Computed values

GGA-PBEsol predicts that BaCaHg₂Bi₄ [No. 74] has an E_f of -0.49 eV per atom.
AM05 gives Sr2Au3ZnGa4 [P-4m2] (remark: doubtful: it includes the strain energy of another functional's geometry) an E_f of -0.54 eV per atom.
rev-vdW-DF2 predicts that Pt₃PdS₈ [No. 166] has an E_f of -0.42 eV per atom.
r²SCAN gives Hf2S [P63/mmc] an E_f of -1.18 eV per atom.
PET-OMat-S (machine-learned potential) gives Ta₂W₃Al₂ [No. 166] an E_f of 0.01 eV per atom.
SG4 gives PbTe₃ [No. 129] an E_f of -0.12 eV per atom.
HSE gives Ag2MgSiTe4 [I-4] an E_f of -0.39 eV per atom.
GGA-PBEsol predicts that ZrNiSi₃ [No. 10] has an E_f of -0.71 eV per atom.
GGA-PBEsol predicts that Hf₃Ti₃Ni₄Zn₂ [No. 107] (I4mm ordered phase, 78% dissimilar pairs) has an E_f of -0.31 eV per atom.
SevenNet-l3i5 (machine-learned potential) gives Mn₅FeCo₄ [No. 123] an E_f of 0.04 eV per atom.
optB88-vdW predicts that Si₅C [No. 69] (remark: doubtful: it includes the strain energy of another functional's geometry) has an E_f of 0.47 eV per atom.
PBEsol+D3(BJ) predicts that CsPbInCl₆ [No. 149] (remark: doubtful: it includes the strain energy of another functional's geometry) has an E_f of -1.45 eV per atom.
optB86b-vdW gives VCu₇ [No. 225] (remark: doubtful: it includes the strain energy of another functional's geometry) an E_f of 0.15 eV per atom.
r²SCAN gives Pb₂Zn₂S₃Se [No. 160] (remark: doubtful: it includes the strain energy of another functional's geometry) an E_f of -0.59 eV per atom.
PET-OMat-S (machine-learned potential) predicts that ZnInGaSe3Te [P1] (P1 order with 67% unlike pairs) has an E_f of -0.55 eV per atom.
r²SCAN gives TiCr₂MnO₈ [No. 8] an E_f of -2.34 eV per atom.
optB88-vdW gives CrFe₂Ni₉ [No. 123] (remark: doubtful: it includes the strain energy of another functional's geometry) an E_f of -0.06 eV per atom.
r²SCAN predicts that NaLaO2 [I41/amd] has an E_f of -2.96 eV per atom.
SevenNet-0 (machine-learned potential) gives AuAlSnSe₄ [No. 5] (C2 ordered phase) an E_f of -0.46 eV per atom.
r²SCAN predicts that Li₃SbS₄ [No. 139] has an E_f of -0.86 eV per atom.
HSE predicts that Ba3V2O3S4 [P63] has an E_f of -2.36 eV per atom.
r²SCAN gives Hf3Zr3PtSb2 [P-62m] an E_f of -0.80 eV per atom.
r²SCAN predicts that IrGe [No. 216] has an E_f of 0.15 eV per atom. In experiments on IrGe (Pnma), the formation enthalpy is -66.21 kJ/mol (direct synthesis calorimetry).
SevenNet-0+D3(BJ) (machine-learned potential) gives CdSbO₂F [No. 11] an E_f of -1.61 eV per atom.
HSE predicts that V₆SnSb [No. 200] has an E_f of -0.26 eV per atom.
GGA-PBEsol predicts that BiAs3Te6 [P21/m] has an E_f of -0.02 eV per atom.
r²SCAN predicts that HfZrTaS₆ [No. 146] (remark: doubtful: it includes the strain energy of another functional's geometry) has an E_f of -1.57 eV per atom.
r²SCAN predicts that InAu₂Sb [No. 11] has an E_f of -0.13 eV per atom.
GGA-PBEsol predicts that PbHg₃Te₄ [No. 160] has an E_f of -0.12 eV per atom.
GGA-PBEsol predicts that ZrGe₂ [No. 180] has an E_f of -0.63 eV per atom.
GGA-PBEsol gives FeAg₉Zn₂ [No. 123] an E_f of 0.09 eV per atom.
GGA-PBEsol gives AgCuIn [No. 187] an E_f of 0.06 eV per atom.